{"formula": "ZrNbN2", "sg": "P-6m2", "case": "-1% biaxial strain in the (0001) plane", "xc": "MACE-MPA-0 (machine-learned potential)", "lowest zone-center optical phonon frequency (negative if imaginary) [cm^-1]": 175.4}
{"formula": "orthorhombic Ba2ZrTiO6", "sg": "Pmm2, #25", "case": "-0.75% (001) biaxial strain", "xc": "PBE", "volume per atom [Å³ per atom]": 14}
{"formula": "trigonal Ti4In2CO", "sg": "P-3m1, #164", "xc": "PBEsol", "volume per atom [Å³ per atom]": 14}
{"formula": "tetragonal Ca2ZrTiO6", "sg": "I4/m, #87", "xc": "r2SCAN", "calculated smallest valence-to-conduction band gap at the same k-point [eV]": 3.337}
{"formula": "trigonal WRe3Se5Te3", "sg": "P3m1, #156", "xc": "rVV10", "volume per atom [Å³ per atom]": 23}
{"formula": "In3SbP2", "sg": "I-4m2", "case": "-1% biaxial strain in the (110) plane", "xc": "WC", "lowest zone-center optical phonon frequency (negative if imaginary) [cm^-1]": 35.68}
{"formula": "hexagonal InAlSn4As2", "sg": "P-6m2, #187", "xc": "r2SCAN", "remark": "doubtful", "DOS at EF [states/eV per atom]": 0.401}
{"formula": "TaW3Si8", "sg": "Pmmm", "xc": "SevenNet-l3i5 (machine-learned potential)", "Voigt–Reuss–Hill shear modulus [GPa]": 96.79, "VRH Young's modulus [GPa]": 252.1}
{"formula": "wurtzite InN", "case": "+1% (0001) biaxial strain", "xc": "SevenNet-l3i5 (machine-learned potential)", "strain energy [meV per atom]": 2.289, "mean in-plane normal stress in the tension-positive convention [GPa]": 2.245}
{"formula": "rock-salt TiN", "xc": "rSCAN", "volume per atom [Å³ per atom]": 9, "experiment": "volume 9.51 Å³/atom (diffraction)"}
{"formula": "Si2GeSn", "sg": "P-4m2", "case": "-3% uniaxial strain along [001], other dimensions held", "xc": "r2SCAN", "⟨dNN⟩ [Å]": 2.450, "shortest bond length from Sn to its first coordination sphere [Å]": 2.541, "longest Sn–X distance (X = first-shell neighbor) [Å]": 2.541}
{"formula": "hexagonal ordered AlSe0.5S0.5", "sg": "P-6m2, #187", "case": "-1.5% (0001) biaxial strain", "xc": "PBE+D3(BJ)", "calculated band gap Eg [eV]": 1.3}
{"formula": "rhombohedral ScTiC2", "sg": "R-3m, #166", "case": "-2% [0001] uniaxial strain", "xc": "RPBE", "DOS within ~0.2 eV of EF [states/eV per atom]": 0.439, "avg. Fermi velocity vF [10⁵ m/s]": 5.691}
{"formula": "Mg2FeGaO5", "sg": "Ima2", "xc": "PBE+U", "maximum atom-resolved spin moment [Bohr magnetons]": 4.230}
{"formula": "trigonal AlBN2", "sg": "P3m1, #156", "case": "-1.5% (0001) biaxial strain", "xc": "LDA", "calculated smallest valence-to-conduction band gap at the same k-point [eV]": 4.365}
{"formula": "B1 PbTe", "xc": "GW (G₀W₀@LDA)", "calculated smallest valence-to-conduction band gap at the same k-point [eV]": 0.905, "experiment": "smallest direct gap 0.32 eV (rocksalt, 300 K)"}
{"formula": "Zr2SSe2Te", "sg": "Cm", "xc": "PBE+D3(BJ)", "formation energy per atom [eV/atom]": -1.3}
{"formula": "monoclinic In4GaAlN6", "sg": "Cm, #8", "case": "+1% [001] uniaxial strain", "xc": "revPBE", "volume per atom [Å³ per atom]": 15}
{"formula": "Ge3Si2C", "sg": "Imm2", "case": "at 10 GPa", "xc": "PBEsol", "DOS within ~0.2 eV of EF [states/eV per atom]": 0.106}
{"formula": "hexagonal VReS2Te2", "sg": "P-6m2, #187", "xc": "PBE+D3(BJ)", "a [Å]": 3.261, "unit-cell parameter c [Å]": 12.24, "ρ [g/cm³]": 8.197, "⟨dNN⟩ [Å]": 2.536}
{"formula": "tetragonal Pb2NbTiO6", "sg": "P4/mmm, #123", "xc": "PBE", "volume per atom [Å³ per atom]": 13}
{"formula": "monoclinic Co2NiP2O8", "sg": "P21/c, #14", "xc": "PBE+U", "volume per atom [Å³ per atom]": 11}
{"formula": "hexagonal Nb4AlN3", "sg": "P63/mmc, #194", "xc": "PBEsol", "volume per atom [Å³ per atom]": 12}
{"formula": "InGa3Al2N6", "sg": "P3m1", "case": "+2.4% biaxial strain in the (0001) plane, other dimensions held", "xc": "HSE06@PBE", "calculated band gap Eg [eV]": 1.9}
{"formula": "monoclinic CdHg2Zn5Se8", "sg": "Pm, #6", "xc": "PBE", "calculated band gap Eg [eV]": 0.7}
{"formula": "orthorhombic CoNiAl2", "sg": "Pmm2, #25", "case": "-0.5% [001] uniaxial strain", "xc": "PBE", "longest Al–X distance (X = first-shell neighbor) [Å]": 2.791, "strain averaged over the two transverse directions [%]": 0.144}
{"formula": "triclinic KNaGa2O4", "sg": "P1, #1", "xc": "r²SCAN+rVV10", "remark": "doubtful: it includes the strain energy of another functional's geometry", "energy relative to the ordered C2/m structure [meV per atom]": 0.695}
{"formula": "monoclinic Bi2Sb2S3Te3", "sg": "Cm, #8", "case": "+0.75% [010] uniaxial strain", "xc": "PET-MAD-S 1.6+D3(BJ) (machine-learned potential)", "strain energy [meV per atom]": 0.284, "tension-positive uniaxial stress [GPa]": 0.400}
{"formula": "monoclinic Hf2TaNbC4", "sg": "C2/m, #12", "case": "+1.5% (001) biaxial strain", "xc": "MACE-MPA-0 (machine-learned potential)", "volume per atom [Å³ per atom]": 12}
{"formula": "MoW3S2Se6", "case": "nanosheet, in-plane strain: -1%, biaxial", "xc": "r²SCAN+rVV10", "remark": "doubtful", "ionization potential [eV]": 5.6}
{"formula": "purple plague (Al2Au)", "xc": "EAM (force field)", "remark": "without LO-TO splitting", "highest phonon wavenumber at q = 0 (without LO–TO splitting) [cm^-1]": 191}
{"formula": "GeSi5N8", "sg": "I-4", "case": "+1.6% biaxial strain in the (001) plane", "xc": "GFN1-xTB (tight binding)", "remark": "doubtful", "harmonic mean of the directional hole effective masses [m_e]": 2.528}